{"compound": "PdPtSbPb", "space_group": "P3m1", "method": "PET-MAD-S 1.6 (machine-learned potential)", "elastic constant C44 [GPa]": 33.68, "Poisson's ratio (Hill average)": 0.368, "longitudinal speed of sound in a polycrystal [km/s]": 3.349, "transverse speed of sound in a polycrystal [km/s]": 1.529, "elastic Debye temperature [K]": 184.4}
{"compound": "half-Heusler TiNiSi", "method": "DFT-PBEsol", "elastic constant C44 [GPa]": 108.8, "Poisson's ratio (Hill average)": 0.255, "longitudinal speed of sound in a polycrystal [km/s]": 7.554, "transverse speed of sound in a polycrystal [km/s]": 4.335, "elastic Debye temperature [K]": 594.9}
{"compound": "rhombohedral Lu2GaAlO6", "space_group": "R3", "method": "DFT-PBEsol", "elastic constant C44 [GPa]": 76.35, "Poisson's ratio (Hill average)": 0.311, "longitudinal speed of sound in a polycrystal [km/s]": 6.066, "transverse speed of sound in a polycrystal [km/s]": 3.175, "elastic Debye temperature [K]": 471.9}
{"compound": "ZrSiS", "space_group": "P4/nmm", "method": "MACE-MPA-0 (machine-learned potential)", "elastic constant C44 [GPa]": 109.3, "Poisson's ratio (Hill average)": 0.196, "longitudinal speed of sound in a polycrystal [km/s]": 7.641, "transverse speed of sound in a polycrystal [km/s]": 4.698, "elastic Debye temperature [K]": 602.5}
{"compound": "tetragonal SrGdCuO4", "space_group": "I4mm", "method": "MACE-MPA-0 (machine-learned potential)", "elastic constant C44 [GPa]": 67.71}
{"compound": "Cs", "space_group": "Im-3m", "method": "optB88-vdW", "elastic constant C44 [GPa]": 1.83, "Poisson's ratio (Hill average)": 0.383, "lab value": "C44 = 1.5 GPa (bcc, 298 K), Poisson's ratio = 0.3 (bcc)"}
{"compound": "Cs3NbO8", "space_group": "I-42m", "method": "MACE-MPA-0 (machine-learned potential)", "elastic constant C44 [GPa]": 11.38, "Poisson's ratio (Hill average)": 0.326, "longitudinal speed of sound in a polycrystal [km/s]": 3.338, "transverse speed of sound in a polycrystal [km/s]": 1.697, "elastic Debye temperature [K]": 208.6}
{"compound": "trigonal SnMgSeTe", "space_group": "P3m1", "method": "PET-MAD-S 1.6 (machine-learned potential)", "elastic constant C44 [GPa]": 11.20, "Poisson's ratio (Hill average)": 0.418}
{"compound": "cubic AgCuNiAl", "space_group": "F-43m", "method": "DFT-PBEsol", "elastic constant C44 [GPa]": 86.63, "Poisson's ratio (Hill average)": 0.413}
{"compound": "tetragonal Cs2BrI", "space_group": "P4/mmm", "method": "MACE-MPA-0 (machine-learned potential)", "elastic constant C44 [GPa]": 3.48}
{"compound": "TaC", "space_group": "F-43m", "method": "DFT-PBEsol", "elastic constant C44 [GPa]": 88.14}
{"compound": "rhombohedral Li2SbVO6", "space_group": "R-3", "method": "PET-MAD-S 1.6 (machine-learned potential)", "elastic constant C44 [GPa]": 120.7, "Poisson's ratio (Hill average)": 0.233, "longitudinal speed of sound in a polycrystal [km/s]": 7.935, "transverse speed of sound in a polycrystal [km/s]": 4.680, "elastic Debye temperature [K]": 724.1}
{"compound": "Sc2S2Se", "space_group": "P-3m1", "method": "PET-OMat-S+D3(BJ) (machine-learned potential)", "elastic constant C44 [GPa]": 1.80, "Poisson's ratio (Hill average)": 0.377}
{"compound": "tetragonal Ti3V3Tl2C2", "space_group": "P-4m2", "method": "PET-OMat-S (machine-learned potential)", "elastic constant C44 [GPa]": 47.27, "Poisson's ratio (Hill average)": 0.340, "longitudinal speed of sound in a polycrystal [km/s]": 5.158, "transverse speed of sound in a polycrystal [km/s]": 2.538, "elastic Debye temperature [K]": 347.9}
{"compound": "tetragonal Ca2ZrTiO6", "space_group": "P4/mmm", "method": "rigid-ion Morse (force field)", "elastic constant C44 [GPa]": 79.65}
{"compound": "δ-molybdenum monocarbide", "method": "AM05", "elastic constant C44 [GPa]": 121.7, "Poisson's ratio (Hill average)": 0.295, "longitudinal speed of sound in a polycrystal [km/s]": 8.222, "transverse speed of sound in a polycrystal [km/s]": 4.437, "elastic Debye temperature [K]": 680.6, "lab value": "MoC (phase not stated): Poisson's ratio = 0.2038 (298 K, sample density 7.60 g/cm3, not fully dense), Debye temperature = 620 K"}
{"compound": "LuY2N3", "space_group": "P-3m1", "method": "DFT-PBEsol", "elastic constant C44 [GPa]": 139.7, "Poisson's ratio (Hill average)": 0.194, "longitudinal speed of sound in a polycrystal [km/s]": 6.764, "transverse speed of sound in a polycrystal [km/s]": 4.167, "elastic Debye temperature [K]": 569.9}
{"compound": "wurtzite ZnO", "space_group": "P63mc", "method": "SevenNet-l3i5+D3(BJ) (machine-learned potential)", "elastic constant C44 [GPa]": 34.44, "lab value": "C44 = 42.5 GPa (hexagonal (6mm), single crystal)"}
{"compound": "rhombohedral Ga4B3Sb7", "space_group": "R3m", "method": "PET-OMat-S (machine-learned potential)", "elastic constant C44 [GPa]": 30.54, "Poisson's ratio (Hill average)": 0.257, "Vickers hardness (empirical estimate) [GPa]": 5.091, "longitudinal speed of sound in a polycrystal [km/s]": 4.296, "transverse speed of sound in a polycrystal [km/s]": 2.458, "elastic Debye temperature [K]": 279.1}
{"compound": "tetragonal ZnSnO2", "space_group": "I4mm", "method": "SevenNet-0+D3(BJ) (machine-learned potential)", "elastic constant C44 [GPa]": 10.41, "Poisson's ratio (Hill average)": 0.409}
{"compound": "rhombohedral Sc2BiAlO6", "space_group": "R3", "method": "MACE-MPA-0 (machine-learned potential)", "elastic constant C44 [GPa]": 60.15, "Poisson's ratio (Hill average)": 0.326, "longitudinal speed of sound in a polycrystal [km/s]": 6.430, "transverse speed of sound in a polycrystal [km/s]": 3.266, "elastic Debye temperature [K]": 472.5}
{"compound": "Cs3BiSbBr9", "space_group": "P3m1", "method": "PET-OMAD-S (machine-learned potential)", "elastic constant C44 [GPa]": 6.28, "Poisson's ratio (Hill average)": 0.281, "longitudinal speed of sound in a polycrystal [km/s]": 2.021, "transverse speed of sound in a polycrystal [km/s]": 1.116, "elastic Debye temperature [K]": 110.7}
{"compound": "Pd", "space_group": "Fm-3m", "method": "DFT-PBEsol", "elastic constant C44 [GPa]": 77.14, "lab value": "C44 = 71.6 GPa (fcc)"}
{"compound": "tetragonal Ba2ZrSnO6", "space_group": "P4/mmm", "method": "MACE-MPA-0 (machine-learned potential)", "elastic constant C44 [GPa]": 79.18}
{"compound": "tetragonal Ru2Co5Ni", "space_group": "P4/mmm", "method": "PET-OMat-S (machine-learned potential)", "elastic constant C44 [GPa]": 162.8, "Poisson's ratio (Hill average)": 0.245, "longitudinal speed of sound in a polycrystal [km/s]": 5.679, "transverse speed of sound in a polycrystal [km/s]": 3.299, "elastic Debye temperature [K]": 481.6}
{"compound": "Co", "space_group": "Fm-3m", "method": "DFT-PBE", "remark": "doubtful", "elastic constant C44 [GPa]": 209.8, "lab value": "C44 = 92 GPa (298 K)"}
{"compound": "tetragonal Cs2NiO2", "space_group": "I4/mmm", "system": "keeping the Rb2NiO2 lattice", "method": "MACE-MPA-0 (machine-learned potential)", "elastic constant C44 [GPa]": 17.05, "Poisson's ratio (Hill average)": 0.325}
{"compound": "γ-copper(I) bromide", "space_group": "F-43m", "method": "DFT-PBE", "elastic constant C44 [GPa]": 17.37, "Poisson's ratio (Hill average)": 0.375, "longitudinal speed of sound in a polycrystal [km/s]": 3.405, "transverse speed of sound in a polycrystal [km/s]": 1.524, "elastic Debye temperature [K]": 178.2, "lab value": "C44 = 14.7 GPa, longitudinal speed of sound = 3.33 km/s (single crystal, low temperature, resonant Brillouin scattering), Debye temperature = 207 K (300 K)"}
{"compound": "tetragonal Ga2AlPAs2", "space_group": "I-4m2", "method": "PET-MAD-S 1.6 (machine-learned potential)", "elastic constant C44 [GPa]": 54.64, "Poisson's ratio (Hill average)": 0.245, "Vickers hardness (empirical estimate) [GPa]": 6.430, "longitudinal speed of sound in a polycrystal [km/s]": 5.372, "transverse speed of sound in a polycrystal [km/s]": 3.120, "elastic Debye temperature [K]": 368.0}
{"compound": "rhombohedral GaAl3As3Bi", "space_group": "R3m", "method": "DFT (r2SCAN)", "elastic constant C44 [GPa]": 32.86, "Poisson's ratio (Hill average)": 0.259, "longitudinal speed of sound in a polycrystal [km/s]": 4.824, "transverse speed of sound in a polycrystal [km/s]": 2.751, "elastic Debye temperature [K]": 311.5}
{"compound": "MgCl2", "space_group": "I-42d", "method": "MACE-MPA-0 (machine-learned potential)", "elastic constant C44 [GPa]": 4.44, "Poisson's ratio (Hill average)": 0.245, "longitudinal speed of sound in a polycrystal [km/s]": 2.591, "transverse speed of sound in a polycrystal [km/s]": 1.507, "elastic Debye temperature [K]": 154.3}
{"compound": "Ti3Co3Ge2Si", "space_group": "P-6", "method": "PET-OMat-S (machine-learned potential)", "elastic constant C44 [GPa]": 102.1, "Poisson's ratio (Hill average)": 0.294, "longitudinal speed of sound in a polycrystal [km/s]": 6.390, "transverse speed of sound in a polycrystal [km/s]": 3.454, "elastic Debye temperature [K]": 481.8}